Computed values

* Bi2S3 (C2/m): PET-OMAD-S+D3(BJ) (machine-learned potential) formation energy -0.5 eV per atom; vs observed: Bi2S3 (orthorhombic, Pnma): formation enthalpy = -143.1 kJ/mol (298 K)
* CsKAgSbCl6 (F-43m): PBE0@PBE calculated band gap 3.0 eV
* ordered GaTe0.25Se0.25S0.5 (Pm): DFT (LDA) volume 25 Å³ per atom
* cuprous nitride (Pm-3m), neutral Cu vacancy defect (Vac_Cu), Cu-rich environment, 32 atoms per supercell: SevenNet-l3i5 (machine-learned potential) formation energy 0.2 eV
* fct CoPt: DFT-PBEsol volume 13 Å³ per atom; vs observed: volume = 13.34 Å³/atom (diffraction)
* Nb3W3C5 (Cm), Sc substituting for Nb (site 1 of 2), 16.7% Sc: DFT-PBEsol lattice constant a 5.360 Å, lattice constant b 9.352 Å, lattice constant c 5.336 Å, mean distance from the doped site to its 5 nearest neighbours 2.206 Å, change in volume per atom 0.197 %
* B2Te5 (I4/m), (100) surface, 11.5 Å film: DFT-HSE06 ionization energy 5.6 eV
* hexagonal lanthanum(III) oxide (P-3m1), (0001) slab, 12.1 Å thick: DFT-r2SCAN ionization energy 5.7 eV
* Al3 As1 P2 (Imm2), (010) slab, 11.8 Å thick: DFT-PBE electron affinity 4.4 eV
* In3Ga3PAs5 (P3m1): DFT-PBE lattice constant a 4.183 Å, lattice constant c 20.74 Å
* Ag1 Al1 (P-6m2), Pd dopant on an Ag site (Pd_Ag), 8.33% Pd doping: DFT-PBE lattice constant a 2.976 Å, lattice constant c 4.364 Å, mean distance from the doped site to its 12 nearest neighbours 2.850 Å, change in volume per atom -1.018 %
* tantalum(V) oxide (Pmmn), (010) slab, 13.0 Å thick: DFT-PBE electron affinity 4.5 eV; vs observed: Ta2O5 (phase not stated): electron affinity = 3.3 eV